Compound; Symmetry; System; experimental value; Theory; Remark; Result
Mo2Ga5; P4/mbm; -; -; PBE; -; "lattice constant a 9.132 Å; lattice constant c 2.738 Å; density 7.864 g/cm³; mean distance to the nearest neighbour 2.701 Å; shortest distance between two atoms 2.691 Å"
NaNCO; R3m; -; a = 3.576, c = 15.1 Å; r2SCAN; -; "lattice constant a 3.561 Å; lattice constant c 15.07 Å"
HfSnSSe3; P3m1; bromine at the sulfur position (BrS), substitution level 1/4; -; r2SCAN+D3(BJ); -; "lattice constant a 3.770 Å; lattice constant c 12.41 Å; mean distance from the doped site to its 3 nearest neighbours 2.883 Å; change in volume per atom 2.549 %"
VAl; P-6m2; -; -; PBEsol; -; "lattice constant a 2.732 Å; lattice constant c 4.375 Å"
FeTi2S4; C2/m; -; FeTi2S4 (heideite, C2/m): density = 3.95 g/cm³; LDA; -; "lattice constant a 12.11 Å; lattice constant b 3.294 Å; lattice constant c 5.614 Å; density 4.653 g/cm³; mean distance to the nearest neighbour 2.274 Å; β of the conventional cell 116.9 °"
Hg2ZnTe3; C2; biaxially strained by -2% in the ordered crystal's own (100) plane; -; PBEsol; -; "lattice constant a 7.563 Å; lattice constant b 4.480 Å; lattice constant c 9.839 Å"
ordered AlAs0.5Sb0.5; R3m; -; -; PBEsol; -; "lattice constant a 4.188 Å; lattice constant c 20.57 Å"
rhodium; -; substitutional palladium impurity (PdRh), substitution level 1/27; -; PBEsol; -; "lattice constant a 3.783 Å; mean distance from the doped site to its 12 nearest neighbours 2.694 Å; change in volume per atom 0.286 %"
TiNbGe4; C2; Mg substituting for Ti, 1 in 5; -; PBE; -; "lattice constant a 3.746 Å; lattice constant b 14.43 Å; lattice constant c 3.755 Å; mean distance from the doped site to its 10 nearest neighbours 2.848 Å; change in volume per atom 1.362 %"
CrVO4-type PVO4; -; -; a = 5.232, b = 7.774, c = 6.285 Å (X-ray diffraction, on the paper's own axes); PBE; not the ground state; "lattice constant a 5.275 Å; lattice constant b 7.916 Å; lattice constant c 6.438 Å; density 3.606 g/cm³; mean distance to the nearest neighbour 1.623 Å; mean distance from P to its 4 nearest neighbours 1.564 Å"
rutile-type ruthenium dioxide; -; niobium at the ruthenium position (NbRu), substitution level 1/8; -; r2SCAN; -; "lattice constant a 4.544 Å; lattice constant c 3.090 Å; mean distance from the doped site to its 6 nearest neighbours 1.985 Å; change in volume per atom 2.009 %"
TiNiCu; I4mm; -; -; PBE; -; "lattice constant a 3.136 Å; lattice constant c 7.942 Å; density 7.231 g/cm³; mean distance to the nearest neighbour 2.554 Å; shortest distance between two atoms 2.542 Å"
ordered In1.5Al0.5BSb3; P2; germanium at the antimony position (GeSb) (next to 1 B), substitution level 1/12; -; r2SCAN; -; "lattice constant a 5.912 Å; lattice constant b 6.224 Å; lattice constant c 9.368 Å; mean distance from the doped site to its nearest neighbour 2.152 Å; change in volume per atom -2.099 %"
Hf2Ti3CN4; R3m; -; -; PBEsol; -; "lattice constant a 3.078 Å; lattice constant c 37.59 Å"
ordered In0.5Ga0.25Al0.25Sb; Pmm2; germanium at the antimony position (GeSb) (next to 2 Al and 2 In), substitution level 1/16; -; PBEsol; -; "lattice constant a 4.445 Å; lattice constant b 8.864 Å; lattice constant c 6.331 Å; mean distance from the doped site to its 4 nearest neighbours 2.547 Å; change in volume per atom -1.411 %"
cubic perovskite potassium tantalate; -; nitrogen at the oxygen position (NO), substitution level 1/24; -; PBEsol; -; "lattice constant a 3.998 Å; mean distance from the doped site to its 2 nearest neighbours 2.015 Å; change in volume per atom 0.560 %"
Ge2Si5; Cm; arsenic at the germanium position (AsGe) (site 3 of 4), 12.5% As doping; -; PBEsol; -; "lattice constant a 12.87 Å; lattice constant b 3.907 Å; lattice constant c 11.64 Å; mean distance from the doped site to its 4 nearest neighbours 2.437 Å; change in volume per atom -0.311 %"
NiZrF6; Fm-3m; indium at the nickel position (InNi), substitution level 1/4; -; PBE; -; "lattice constant a 8.119 Å; mean distance from the doped site to its 6 nearest neighbours 2.096 Å; change in volume per atom 1.572 %"
MoSSe; P-6m2; phosphorus at the selenium position (PSe) (site 1 of 2), substitution level 1/12; -; PBE+D3(BJ); -; "lattice constant a 3.214 Å; lattice constant c 24.50 Å; mean distance from the doped site to its 3 nearest neighbours 2.408 Å; change in volume per atom -1.130 %"
InAlN2; R3m; C substituting for N (next to 1 Al and 3 In), 1 in 14; -; PBEsol; -; "lattice constant a 3.298 Å; lattice constant c 16.53 Å; mean distance from the doped site to its 4 nearest neighbours 2.066 Å; change in volume per atom 0.664 %"
Al2NP; P3m1; germanium at the phosphorus position (GeP), substitution level 1/9; -; PBEsol; -; "lattice constant a 3.432 Å; lattice constant c 5.869 Å; mean distance from the doped site to its 4 nearest neighbours 2.369 Å; change in volume per atom 0.200 %"
CoBi; P63/mmc; -; -; r2SCAN; -; "lattice constant a 4.009 Å; lattice constant c 5.303 Å"
Sc2VN3; -; (10-10)-oriented slab, slab thickness ca. 8 Å, Miller indices {211} referred to the underlying cubic lattice; -; PBE; -; "lattice constant a 3.082 Å; lattice constant b 7.556 Å; mean distance to the nearest neighbour 2.043 Å; height between the outermost atoms 6.851 Å"
Ga4Se3S; Pm; As substituting for Se (site 3 of 3), 1 in 12; -; r2SCAN+D3(BJ); -; "lattice constant a 6.462 Å; lattice constant b 3.732 Å; lattice constant c 8.079 Å; mean distance from the doped site to its 3 nearest neighbours 2.393 Å; change in volume per atom -1.121 %"
ordered Sn0.25Si0.25Ge0.5; Pm; -; -; PBEsol; -; "lattice constant a 7.144 Å; lattice constant b 4.116 Å; lattice constant c 10.06 Å"
ThPd4Al8; C2/m; -; -; r2SCAN; -; "lattice constant a 10.40 Å; lattice constant b 8.886 Å; lattice constant c 5.400 Å"
titanium orthosilicate; C2; -; -; PBE; -; "lattice constant a 9.229 Å; lattice constant b 5.288 Å; lattice constant c 9.289 Å; density 2.051 g/cm³; mean distance to the nearest neighbour 1.705 Å; β of the conventional cell 90.94 °"
tantalum; Im-3m; substitutional vanadium impurity, substitution level 1/32; -; PBE; -; "lattice constant a 3.309 Å; mean distance from the doped site to its 8 nearest neighbours 2.818 Å; change in volume per atom -0.748 %"
niobium nitride; I41md; -; NbN (δ, cubic, Fm-3m): density = 8.3 g/cm³; r2SCAN; -; "lattice constant a 2.904 Å; lattice constant c 10.31 Å; density 8.168 g/cm³; mean distance to the nearest neighbour 2.219 Å; mean distance from Nb to its 6 nearest neighbours 2.234 Å"
HfNi5; F-43m; platinum at the nickel position (PtNi) (16-fold site), substitution level 1/20; -; PBEsol; -; "lattice constant a 6.604 Å; mean distance from the doped site to its 16 nearest neighbours 2.786 Å; change in volume per atom 1.138 %"
wurtzite InN; P63mc; Cd substituting for In, 5.56% Cd; -; r2SCAN; -; "lattice constant a 3.552 Å; lattice constant c 5.743 Å; mean distance from the doped site to its 4 nearest neighbours 2.252 Å; change in volume per atom 0.321 %"
ordered Mg0.75Zn0.25O; Pm-3m; silver at the zinc position (AgZn), substitution level 1/4; -; PBEsol; -; "lattice constant a 4.261 Å; mean distance from the doped site to its 6 nearest neighbours 2.253 Å; change in volume per atom 2.348 %"